| compound | symmetry | system | functional | remark | result | observed |
|---|---|---|---|---|---|---|
| B27 TiSi | - | -0.75% [001] uniaxial strain | PBE | - | average DOS within approximately ±0.2 eV of the Fermi level 0.305 states/eV per atom; E_strain 0.771 meV per atom; uniaxial stress σ (positive in tension) -2.070 GPa | - |
| CoAgO4 | Amm2, #38 | keeping the CoCuO4 lattice | LDA | - | average DOS within approximately ±0.2 eV of the Fermi level 0.662 states/eV per atom | - |
| CrTaS2Se2 | P3m1, #156 | biaxially strained by +1.5% in the (0001) plane | rev-vdW-DF2 | - | average DOS within approximately ±0.2 eV of the Fermi level 0.575 states/eV per atom; E_strain 5.596 meV per atom; mean biaxial stress (tension positive) 3.090 GPa | - |
| AgGaSn | I4mm, #107 | - | r²SCAN | - | average DOS within approximately ±0.2 eV of the Fermi level 0.381 states/eV per atom | - |
| LiGaGe | P63mc, #186 | +2% biaxial (0001) strain at constant perpendicular cell length | PBE+D3(BJ) | - | average DOS within approximately ±0.2 eV of the Fermi level 0.103 states/eV per atom | - |
| Sc6BiSb | P-6m2, #187 | - | PBE | - | average DOS within approximately ±0.2 eV of the Fermi level 1.389 states/eV per atom | - |
| FeCoNi | Imm2, #44 | - | r²SCAN+rVV10 | - | average DOS within approximately ±0.2 eV of the Fermi level 0.832 states/eV per atom; Fermi-surface average of vF 3.068 10⁵ m/s; electron spin polarization in an energy window around EF -69.16 %; highest spin magnetic moment among all atomic sites 2.888 Bohr magnetons | - |
| InSb | - | sheet | PBEsol | doubtful | average DOS within approximately ±0.2 eV of the Fermi level 0.297 states/eV per atom | - |
| ordered Sn0.4Ge0.6 | Cm, #8 | biaxially strained by +2.25% in the (001) plane | r²SCAN+rVV10 | - | average DOS within approximately ±0.2 eV of the Fermi level 0.039 states/eV per atom | - |
| Mg2Co3Cu3C2 | P-4m2, #115 | - | LAK | doubtful: a missing or small moment may come from starting with too little spin, or none | average DOS within approximately ±0.2 eV of the Fermi level 0.505 states/eV per atom | - |
| TaTiSi2 | Cmmm, #65 | biaxially strained by -3% in the (001) plane | PBEsol | - | average DOS within approximately ±0.2 eV of the Fermi level 0.533 states/eV per atom; E_strain 17.76 meV per atom; mean biaxial stress (tension positive) -6.446 GPa | - |
| Zn3P2 | Pn-3m, #224 | - | PBE+D3(BJ) | - | average DOS within approximately ±0.2 eV of the Fermi level 0.124 states/eV per atom | - |
| TaWN2 | P-6m2, #187 | - | revTPSS | - | average DOS within approximately ±0.2 eV of the Fermi level 0.411 states/eV per atom; Fermi-surface average of vF 5.499 10⁵ m/s | - |
| MgW | Cmmm, #65 | biaxially strained by -1% in the (010) plane | r²SCAN | - | average DOS within approximately ±0.2 eV of the Fermi level 0.500 states/eV per atom | - |
| InVP2Cl2 | Amm2, #38 | - | PBE+D3(BJ) | doubtful | average DOS within approximately ±0.2 eV of the Fermi level 0.516 states/eV per atom | - |
| Ta2Nb2CN3 | I4/mmm, #139 | external pressure of 2.5 GPa | r²SCAN | - | average DOS within approximately ±0.2 eV of the Fermi level 0.446 states/eV per atom | - |
| β-Sn | I41/amd | +2% biaxial strain in the (001) plane, other dimensions held | PBE+D3 | - | average DOS within approximately ±0.2 eV of the Fermi level 0.492 states/eV per atom; Fermi-surface average of vF 12.54 10⁵ m/s | - |
| InGaAsSb | P3m1, #156 | - | PBE | - | average DOS within approximately ±0.2 eV of the Fermi level 0.108 states/eV per atom | - |
| SnSi4C2Ge3 | Cm | - | r²SCAN | - | average DOS within approximately ±0.2 eV of the Fermi level 0.098 states/eV per atom | - |
| Zn3SeTe2 | Immm, #71 | - | PBEsol | - | average DOS within approximately ±0.2 eV of the Fermi level 0.371 states/eV per atom | - |
| L10 NiFe | - | - | r²SCAN | - | average DOS within approximately ±0.2 eV of the Fermi level 0.567 states/eV per atom; Fermi-surface average of vF 5.233 10⁵ m/s; electron spin polarization in an energy window around EF -50.90 %; highest spin magnetic moment among all atomic sites 2.842 Bohr magnetons | NiFe (alloy, Fm-3m): ordered moment = 2.6 μB (for Fe, neutron diffuse scattering) |
| NbMo2CN2 | P3m1 | - | LDA | - | average DOS within approximately ±0.2 eV of the Fermi level 0.327 states/eV per atom | - |
| Si6O | P-31m | - | rev-vdW-DF2 | - | average DOS within approximately ±0.2 eV of the Fermi level 0.351 states/eV per atom | - |
| fluorite-type PtGa2 | Fm-3m | - | MS2 | - | average DOS within approximately ±0.2 eV of the Fermi level 0.369 states/eV per atom; Fermi-surface average of vF 10.89 10⁵ m/s | - |